Crystal & Symmetry & System & Theory & Remark & Result & experimental value \\
\hline
Cr1 Sc1 W4 & #8 & - & PET-OMat-S (machine-learned potential) & - & polycrystalline shear modulus in the Voigt-Reuss-Hill approximation 79.50 GPa; isotropic Young's modulus in the Voigt–Reuss–Hill (VRH) scheme 212.2 GPa; maximum zone-centre phonon frequency ω$_{max}$ of the modelled cell 289.7 cm^-1; formation energy referenced to the C2/m phases of ScCr$_{5}$ and ScW$_{5}$ 4.332 meV atom⁻¹; Hill-averaged Poisson ratio 0.335; polycrystalline longitudinal elastic wave velocity v$_{l}$ 4.720 km s⁻¹ & - \\
Al3 Cu7 (110) & #12 & 7.1 Å film & r2SCAN & - & calculated energy band gap 0.00 eV & - \\
ordered Zr$_{0.75}$Ti$_{0.25}$O$_{2}$ & #215 & Nb replacing Ti (Nb$_\text{Ti}$), 1 in 4 & r2SCAN+D3(BJ) & doubtful: the run may have ended in a false, metastable or unconverged electronic or spin state & maximum site-projected spin moment 0.495 μ_B & - \\
C2 Si1 Ti1 (010) & #26 & 11.9 Å film & HSE06 & - & ionization potential (IP) 3.96 eV & - \\
niobium monoxide (NbO) & #221 & Pt replacing Nb (Pt$_\text{Nb}$), 1 in 12 & MS1 & - & DOS within ~0.4 eV of E$_{F}$ 0.385 states/eV per atom & - \\
As1 Ca2 I1 & #166 & neutral missing Ca atom (V$_\text{Ca}$), 28-atom cell, from the pure elements & PBEsol & - & E$_{f}$ 4.51 eV & - \\
W & Im-3m & - & LDA & - & DOS within ~0.4 eV of E$_{F}$ 0.476 states/eV per atom & - \\
Ir2 Nb1 Rh1 & #123 & neutral C interstitial defect (C$_\text{i}$), 32-atom cell & r2SCAN & - & DOS within ~0.4 eV of E$_{F}$ 0.441 states/eV per atom & - \\
La2 Ru2 Zn1 & #71 & - & r2SCAN & - & DOS within ~0.4 eV of E$_{F}$ 0.688 states/eV per atom & - \\
tetragonal diplatinum silicide & - & Ag replacing Si (Ag$_\text{Si}$), 1 in 8 & r2SCAN & doubtful & substitutional energy 3.16 eV & - \\
Sc2InN & Cmcm & (001) surface, 11.2 Å film & r2SCAN+D3(BJ)-ATM & - & surface formation energy 1.25 J/m^2 & - \\
Hf10PtSb5 & C2 & neutral Hf vacancy (15-fold site), 32-atom cell, from the pure elements & PET-OMat-S (machine-learned potential) & - & E$_{f}$ 1.46 eV & - \\
Ag1 In1 Ti1 Zn1 & #99 & - & WC & - & DOS within ~0.4 eV of E$_{F}$ 0.599 states/eV per atom & - \\
Pt1 S4 Se2 Sn2 & #8 & - & r2SCAN+D3(BJ) & - & electron effective mass m* 0.41 m_e & - \\
Co1 Fe1 Ni1 Ru1 & #69 & - & PET-OMat-S (machine-learned potential) & - & polycrystalline shear modulus in the Voigt-Reuss-Hill approximation 97.08 GPa; isotropic Young's modulus in the Voigt–Reuss–Hill (VRH) scheme 236.5 GPa; maximum zone-centre phonon frequency ω$_{max}$ of the modelled cell 259.1 cm^-1; formation energy referenced to the Pmmm phases of Ru$_{2}$CoNi and Fe$_{2}$CoNi 3.568 meV atom⁻¹; Hill-averaged Poisson ratio 0.218; polycrystalline longitudinal elastic wave velocity v$_{l}$ 5.254 km s⁻¹ & - \\
indium tantalate (InTaO$_{4}$) & #12 & - & r2SCAN+D3(BJ) & - & average volume per atom 14.2 Å3/atom & InTaO4 (P2/c): volume = 11.98 Å³/atom (diffraction) \\
ordered Cd$_{0.25}$Hg$_{0.75}$Te & #160 & neutral H interstitial defect (H$_\text{i}$), 32-atom cell & PBEsol+D3 & - & calculated energy of the lowest unoccupied state relative to the highest occupied state 0.000 eV & - \\
C54 RuAl$_{2}$ & - & Ga replacing Al (Ga$_\text{Al}$), 1 in 32 & vdW-DF3-opt2 & doubtful: it includes the strain energy of another functional's geometry & substitutional energy 0.44 eV & - \\
bismuth selenobromide (BiSeBr) & #186 & 2D sheet, 1 layer & HSE06+D3 & - & average nearest-neighbor distance ⟨d$_{NN}$⟩ 2.907 Å; thickness excluding van der Waals radii 3.429 Å; a 4.134 Å & - \\
K2TiF5 & Immm & - & SevenNet-0 (machine-learned potential) & - & minimum optical phonon frequency ω$_{min}$ at the Γ point (imaginary modes negative) 91.72 cm^-1 & - \\
As2 La1 Zn2 & - & (10$\bar{1}$1)-oriented film, about 10 Å thick (on the ordered crystal's own axes), with Mg for the outermost Zn & PBEsol & - & calculated energy band gap 0.00 eV & - \\
Ni1 Pt2 (100) & #139 & 8.1 Å film & r2SCAN & - & DOS within ~0.2 eV of E$_{F}$ 0.904 states/eV per atom; spin polarization near the Fermi level -37.71 %; maximum site-projected spin moment 1.199 μ_B & - \\
Sc2IrAl & P4/mmm & neutral Sc-on-Al antisite, 32-atom cell, from the pure elements & SCAN+rVV10 & doubtful: it includes the strain energy of another functional's geometry & E$_{f}$ 1.58 eV & - \\
Co1 Ru1 Sc2 (110) & #123 & 4.4 Å film & HISS & doubtful & WF 3.30 eV & - \\
Au3GaSn & P21/m & (010) surface, 8.4 Å film & r2SCAN+SOC & - & calculated energy band gap 0.00 eV & - \\
Ag1 Ru1 Sc1 Y1 (110) & #99 & 11.7 Å film & PBEsol & - & DOS within ~0.2 eV of E$_{F}$ 0.671 states/eV per atom & - \\
Zr8N2O3 & C2/m & (110) surface, 16.4 Å film & HSE06 & - & WF 3.07 eV & - \\
Ir1 La1 & #194 & - & r2SCAN & - & DOS within ~0.2 eV of E$_{F}$ 0.355 states/eV per atom; mean magnitude of the group velocity on the Fermi surface 4.874 10⁵ m/s & - \\
SiO2 & I-42d & Bi substituting for Si, 1 in 16 & DD-RSH-CAM & doubtful & calculated maximum bandgap in the neighbourhood of the Fermi energy 4.809 eV & undoped SiO2 (amorphous, fused silica): band gap = 9.0 eV (298 K) \\
Al1 In1 Mg1 (100) & #129 & 9.3 Å film & r2SCAN & - & average nearest-neighbor distance ⟨d$_{NN}$⟩ 2.909 Å; film thickness (nucleus to nucleus) 8.070 Å; minimum distance between any two atoms 2.691 Å & - \\
Ge4 Se2 Sn1 Te3 & #160 & - & MS-PBEl & doubtful: it includes the strain energy of another functional's geometry & ΔE$_{f}$ -0.11 eV/atom & - \\
Co1 Ge2 Y1 (100) & #63 & 6.1 Å film & SG4 & doubtful: it includes the strain energy of another functional's geometry & surface formation energy 1.59 J/m^2 & - \\